| compound | space group | case | theory | remark | result | observed |
|---|---|---|---|---|---|---|
| orthorhombic CoN₂ | Pnnm | - | HSE | - | maximum site-projected spin moment 0.473 μ_B | - |
| monoclinic Br₅IMg₂Mn | Cm | antiferromagnetic order between adjacent (010) planes | rVV10 | - | maximum site-projected spin moment 4.491 μ_B; energy relative to the FM-initialized state -0.71 meV per Mn atom | - |
| tetragonal Cr₂La₃N₆ | I4/mmm | antiferromagnetic order between adjacent (100) planes | AM05 | doubtful: a label or description may not fit the structure that was computed | maximum site-projected spin moment 0.818 μ_B | - |
| rhombohedral Cl₆FeTl | R-3 | parallel spin configuration | LDA+U | - | maximum site-projected spin moment 3.921 μ_B | - |
| V2GaS4 | I41/amd | - | HSE | - | maximum site-projected spin moment 2.069 μ_B | - |
| cubic MnTe | F-43m | (111)-plane biaxial strain: +0.75% | MS-PBEl | - | maximum site-projected spin moment 4.454 μ_B | unstrained MnTe (NiAs type, P63/mmc): ordered moment = 5 μB (for Mn) |
| CuAs2O6 | P-1 | -1.6% uniaxial strain along [010] | rev-vdW-DF2 | - | maximum site-projected spin moment 0.567 μ_B; energy difference ΔE with respect to the unstrained lattice 1.621 meV atom⁻¹; applied uniaxial stress (σ > 0 for tension) -2.146 GPa | - |
| rhombohedral BiCrO₃ | R3c | - | PBEsol+SOC | not the ground state | maximum site-projected spin moment 2.749 μ_B; largest orbital moment magnitude on any atom 0.037 μ_B | BiCrO3 (C2/c): ordered moment = 2.55 μB (for Cr, by neutron diffraction) |
| ErAsO4 | I41/a | - | GGA-PBEsol | - | maximum site-projected spin moment 2.868 μ_B | - |
| trigonal F₆InMnV | P312 | -3.6% [11-20] uniaxial strain | DFT-LDA | - | maximum site-projected spin moment 4.394 μ_B | - |
| orthorhombic CoCuFeGeSn | Pmma | two-up, two-down spin sequence | DFT-LDA | - | maximum site-projected spin moment 0.000 μ_B | - |
| tetragonal Ba₂CoNPt | P4/mmm | under an applied pressure of 4 GPa | r²SCAN+rVV10 | - | maximum site-projected spin moment 1.368 μ_B | - |
| Ni2GeO4 | Fd-3m | - | AM05 | - | maximum site-projected spin moment 1.538 μ_B | ordered moment = 2.2 μB (cubic, for Ni, 4.2 K) |
| MnSb4Se7 | C2/m | spins up-up-down | GGA-PBEsol | - | maximum site-projected spin moment 4.077 μ_B | - |
| trigonal CrO₈RbTe₂ | P-3 | - | HSE | - | maximum site-projected spin moment 2.847 μ_B | - |
| rhombohedral BaF₆V | R-3m | - | ωB97X | - | maximum site-projected spin moment 0.940 μ_B | - |